DFT results

formula & space group & case & lab value & functional & remark & result \\
\hline
ZnBiP & I212121 & - & - & AM05 & - & E$_{form}$ 0.07 eV per atom \\
Sr2MgAl & R3m & - & - & hybrid DFT (HSE06) & - & wavenumber of the lowest-lying optical phonon at the Brillouin zone centre (negative if imaginary) 80.65 cm^-1 \\
Ti2PdPtZn2In2 & P-4m2 & - & - & PET-OMat-S (machine-learned potential) & - & V/N 16.9 Å^3/atom \\
hexagonal K$_3$Sb & - & - & volume 42.02 Å³/atom (diffraction) & BEEF-vdW & - & V/N 45.6 Å^3/atom \\
CsBe$_4$P$_3$ & P4/mmm & - & - & GAM & - & V/N 16.9 Å^3/atom \\
LiI & P$\bar{3}$m1 & +1% uniaxial deformation along [1$\bar{1}$00] & unstrained LiI (Fm-3m): optical gap 5.94 eV (lowest exciton peak) & rVV10 & - & calculated E$_g$^dir 3.737 eV \\
CsKTlTaSe$_4$ & I222 & - & - & DFT (PBEsol) & - & mean high-frequency relative permittivity 5.287; static refractive index n(0) averaged over directions 2.299 \\
TiMo3Se2Te6 & P3m1 & - & - & DFT-LDA & - & density of states within about 0.4 eV of the Fermi energy 0.318 states/eV per atom \\
ordered Ta$_5$Mo$_{0.5}$W$_{0.5}$ & C2/m & (001) biaxial strain, ε = -1.5% & - & TM & - & calculated VBM–CBM gap 0.00 eV \\
Mg$_3$Ga & Pm$\bar{3}$m & - & - & DFT-LDA & without LO-TO splitting & ω$_{max}$(Γ) 282 cm^-1 \\
AuCd$_4$ & I4/mmm & - & - & DFT (r2SCAN) & - & wavenumber of the lowest-lying optical phonon at the Brillouin zone centre (negative if imaginary) 45.59 cm^-1 \\
ordered In$_{0.5}$Al$_{0.5}$Sb & R3m & +1.6% uniaxial deformation along [11$\bar{2}$0] & - & DFT-LDA & without LO-TO splitting & ω$_{max}$(Γ) 321 cm^-1 \\
Ca$_2$NiPtGa & Cm & - & - & PET-OMat-S (machine-learned potential) & - & maximum phonon frequency at Γ (simulation cell) 223.9 cm^-1; mixing enthalpy with respect to Immm Ca$_2$Ni$_2$Ga and Immm Ca$_2$Pt$_2$Ga -19.50 meV/atom \\
ordered ScP$_{0.25}$Sb$_{0.75}$ & Cmmm & - & - & mBEEF & - & density of states within about 0.2 eV of the Fermi energy 0.153 states/eV per atom \\
Y2ZrP3 & I4/mmm & -0.5% biaxial strain in the (001) plane & - & hybrid DFT (HSE06) & - & density of states within about 0.2 eV of the Fermi energy 0.225 states/eV per atom; E(ε) − E(0) 0.938 meV/atom; mean biaxial stress (tension positive) -1.439 GPa \\
wolframite-type NiMoO$_4$ & P2/c & (001) biaxial strain, ε = -2% & - & PBEsol+DMFT & not the ground state & largest persistent d-electron local moment in the paramagnet 1.820 Bohr magnetons; largest instantaneous d-electron local moment 1.875 Bohr magnetons \\
Nb$_2$Al & Fmmm & - & - & N12 & - & density of states within about 0.2 eV of the Fermi energy 0.791 states/eV per atom; average v$_F$ 4.482 10⁵ m/s; unscreened plasma energy averaged over polarisation directions 5.854 eV; orientationally averaged ρλ figure of merit 8.448 10⁻¹⁶ Ω m² \\
TaCu2Al3 & P4mm & - & - & MACE-MPA-0 (machine-learned potential) & - & E$_{form}$ -0.13 eV per atom \\
KNaAg2Te2 & P-3m1 & - & - & DFT (PBEsol) & - & V/N 27.7 Å^3/atom \\
VNb$_4$ & R$\bar{3}$m & - & - & BLYP & - & density of states within about 0.2 eV of the Fermi energy 1.709 states/eV per atom \\
RhCu$_2$Al & P4/mmm & - & - & DFT (PBEsol) & - & wavenumber of the lowest-lying optical phonon at the Brillouin zone centre (negative if imaginary) 166.2 cm^-1; 300 K lattice-scattering resistivity in the basal plane 7.631 uOhm cm; phonon-limited resistivity along the c axis at room temperature 20.70 uOhm cm; electron-phonon interaction constant lambda 0.254; electron mean free path at room temperature 15.90 nm \\
V$_3$GaO$_8$ & Cm & -2.4% uniaxial deformation along [010] & - & PBEsol+SOC & - & largest local spin magnetic moment μ$_{spin}$ 0.879 Bohr magnetons; maximum on-site orbital magnetic moment (absolute value) 0.018 Bohr magnetons \\
TaNbV$_3$ & Cm & at 12 GPa & - & DFT (PBEsol) & - & density of states within about 0.2 eV of the Fermi energy 1.439 states/eV per atom \\
Ba$_3$SrI$_4$Br$_4$ & Pm & - & - & optB88-vdW & doubtful: it includes the strain energy of another functional's geometry & E$_{form}$ -2.44 eV per atom \\